Formula & Space group & System & Theory & Remark & Result & measured \\
\hline
Mg3CdPbSeTe4 & Cm & - & GAM & without LO-TO splitting & highest optical phonon frequency at Γ 241 1/cm & - \\
TaTiS2Se2 & - & sheet & MVS & - & average DOS within approximately ±0.2 eV of the Fermi level 0.337 states/eV per atom; spin polarization ratio near the Fermi energy 83.84 %; maximum spin magnetic moment on a single atom 0.358 μ_B & - \\
tetragonal CdMnSn & P4/nmm & - & r2SCAN+rVV10 & not the ground state & volume per atom 21.2 Å^3/atom & - \\
trigonal Ti$_2$V$_2$Cu$_3$ & P3m1 & - & r2SCAN meta-GGA & - & formation energy 0.02 eV atom⁻¹ & - \\
monoclinic Pb$_5$ZnSe$_6$ & C2/m & +3% uniaxial strain along [001] & vdW-DF2 & - & hole effective mass (harmonic mean over directions) 0.345 m₀ & - \\
SnHg3S4 & Pmm2 & - & SevenNet-0 (machine-learned potential) & - & bulk modulus B$_0$ 44 GPa & - \\
tetragonal AISe & P4$_2$/m & +1% uniaxial strain along [100], other dimensions held & DD-r2SCANH & - & calculated minimum direct band gap 4.348 eV & unstrained AgInSe2 (chalcopyrite, I-42d): band gap = 1.24 eV (300 K) \\
cubic Pd$_3$Zn & Fm$\bar{3}$m & - & PET-OMat-S (machine-learned potential) & - & volume per atom 15.1 Å^3/atom & - \\
rhombohedral KInI$_3$ & R3 & - & DFT (PBEsol) & - & bulk modulus B$_0$ 14 GPa & - \\
monoclinic nickel monogermanide & C2/m & +1.5% biaxial strain in the (001) plane & r2SCAN meta-GGA & - & volume per atom 13.5 Å^3/atom & unstrained NiGe (Pnma): volume = 13.40 Å³/atom (diffraction) \\
trigonal Hg$_6$S$_4$SeTe & P3m1 & - & DFT (PBEsol) & - & calculated bandgap energy 0.00 eV & - \\
Hf2ZrNbS8 & P3m1 & -1.6% uniaxial strain along [1-100] & rev-vdW-DF2 & - & volume per atom 21.2 Å^3/atom & - \\
monoclinic molybdenum(III) sulfide & P2$_1$/m & - & r2SCAN meta-GGA & - & lattice constant a 6.141 angstrom; lattice constant b 3.205 angstrom; c-axis length 8.699 angstrom; mass density 5.729 g/cm^3; average distance from each atom to its closest neighbor 2.383 angstrom; conventional-cell β 102.8 ° & density = 5.806 g/cm³ (monoclinic, calculated from unit cell, X-ray) \\
tetragonal Ti$_6$CoCu & I4/mmm & - & r2SCAN meta-GGA & - & bulk modulus B$_0$ 135 GPa & - \\
monoclinic Au$_8$Zn$_2$Cd & C2/m & - & DFT (PBEsol) & - & calculated bandgap energy 0.00 eV & - \\
rhombohedral Hf$_2$AlN & R$\bar{3}$m & - & mBEEF & doubtful: it includes the strain energy of another functional's geometry & formation energy -1.09 eV atom⁻¹ & - \\
tetragonal NaCdAsO$_4$ & I$\bar{4}$ & - & HSE06 hybrid DFT & - & formation energy -1.47 eV atom⁻¹ & - \\
tetragonal In$_4$Al$_2$Sb$_3$As$_3$ & P$\bar{4}$m2 & -1.2% biaxial strain in the (001) plane & HSE06 hybrid DFT & - & lowest photon energy hν with α ≥ 10 μm⁻¹ 2.028 eV; reflectance at 589 nm 35.64 %; 589 nm refractive index 3.878; 193 nm refractive index 1.030; extinction coefficient at 193 nm 2.461 & - \\
Pt4Zr4CN & C2/m & - & optPBE-vdW & - & average DOS within approximately ±0.2 eV of the Fermi level 0.895 states/eV per atom & - \\
tetragonal SrNbPSe$_2$ & P4/mmm & - & SevenNet-l3i5 (machine-learned potential) & - & shear modulus (VRH average) 17.16 GPa; E$_{Hill}$ 47.61 GPa; second-order elastic constant C$_{11}$ 113.2 GPa; second-order elastic constant C$_{12}$ 43.45 GPa; second-order elastic constant C$_{13}$ 36.88 GPa; second-order elastic constant C$_{33}$ 183.4 GPa & - \\
NiAs-type baria & - & at 8 GPa & HSE06 hybrid DFT & - & volume change -8.542 % & - \\
hexagonal Mn$_6$ZnGe & P$\bar{6}$m2 & - & MACE-MPA-0 (machine-learned potential) & - & wavenumber of the lowest-lying optical phonon at the Brillouin zone centre (negative if imaginary) 77.09 1/cm & - \\
MgNbOsAl & F-43m & - & HSE06 hybrid DFT & doubtful & hole effective mass (harmonic mean over directions) 0.457 m₀ & - \\
tetragonal SrPd$_2$Pb$_2$ & P4/nmm & - & PET-MAD-S 1.6 (machine-learned potential) & - & volume per atom 25.3 Å^3/atom & - \\
orthorhombic InAl$_3$PAs$_3$ & Pmm2 & -2.4% uniaxial strain along [001] & HSE06 hybrid DFT & - & calculated minimum direct band gap 1.960 eV; strain energy per atom 3.072 meV per atom; applied uniaxial stress (σ > 0 for tension) -1.691 GPa & - \\
monoclinic C$_8$H$_2$Cl$_4$O$_4$ & C2/m & at 3 GPa & G0W0+BSE & - & E$_b$^exc of the direct-exciton ground state 1.577 eV; energy of the lowest optically active exciton 4.111 eV; 589 nm refractive index with excitonic contributions included 1.909 & - \\
In3Ga4AlP8 & Pm & - & GW (G0W0@r2SCAN) & - & calculated bandgap energy 1.85 eV & - \\
chalcopyrite silver aluminum ditelluride & - & at 1.5 GPa & DFT (PBEsol) & - & volume per atom 29.2 Å^3/atom & AgAlTe2 (I-42d) at ambient pressure: volume = 29.31 Å³/atom (diffraction) \\
monoclinic W$_2$S$_3$ & P2$_1$/m & +1% biaxial strain in the (001) plane & DFT-LDA & - & average DOS within approximately ±0.2 eV of the Fermi level 0.342 states/eV per atom & - \\
trigonal In$_3$Al$_3$P$_2$As$_4$ & P3m1 & -1.5% biaxial strain in the (0001) plane & r2SCAN meta-GGA & doubtful & effective mass of electrons 0.34 m₀ & - \\
CsMg3CdSb3 & Pmm2 & - & MACE-MPA-0 (machine-learned potential) & without LO-TO splitting & highest optical phonon frequency at Γ 242 1/cm & - \\
tetragonal Ba$_2$ScBiN$_6$ & P4/mmm & +0.8% uniaxial strain along [110] & HSE06 hybrid DFT & - & average DOS within approximately ±0.2 eV of the Fermi level 0.788 states/eV per atom; strain energy per atom -0.634 meV per atom; applied uniaxial stress (σ > 0 for tension) -0.937 GPa & - \\